[BLYP] orthorhombic AgIO3 (No. 29): heat of formation = -0.2 eV per atom [observed: formation enthalpy = -171.1 kJ/mol (298 K)]
[r2SCAN0] marcasite RuP2: heat of formation = -0.9 eV per atom
[HSEsol] CaZn2 (Imma): heat of formation = -0.3 eV per atom [observed: formation enthalpy = -22.5 kcal/mol (298 K)]
[optB88-vdW] roaldite (Fe4N): heat of formation = -0.1 eV per atom [observed: formation enthalpy = -11.1 kJ/mol (γ', 298 K)]
[r2SCAN+D3] AlTi4N3 (P63/mmc): heat of formation = -1.7 eV per atom
[vdW-DF-cx] Ag2WO4 (Pnn2): heat of formation = -1.3 eV per atom [observed: Ag2WO4 (phase not stated): formation enthalpy = -965.71 kJ/mol]
[BLYP] orthorhombic Na2SiO3 (No. 36): heat of formation = -2.5 eV per atom [observed: formation enthalpy = -1554.9 kJ/mol (298 K)]
[r2SCAN-L] cubic RuSe2 (No. 205): heat of formation = -0.5 eV per atom [observed: formation enthalpy = -160 kJ/mol (at 298 K, from decomposition pressures)]
[HSE] cubic GeTe: heat of formation = 0.0 eV per atom [observed: GeTe (R3m): formation enthalpy = -7.8 kcal/mol (298 K)]
[r²SCAN] monoclinic InCl3 (No. 12): heat of formation = -1.4 eV per atom [observed: formation enthalpy = -1.392 eV/atom (298 K)]
[HSEsol] yellow-phase SnCsI3 (No. 62): heat of formation = -1.0 eV per atom
[GGA-PBE] CdCl2-type CoCl2 (No. 166): heat of formation = -0.6 eV per atom [observed: formation enthalpy = -1.125 eV/atom (CdCl2 type)]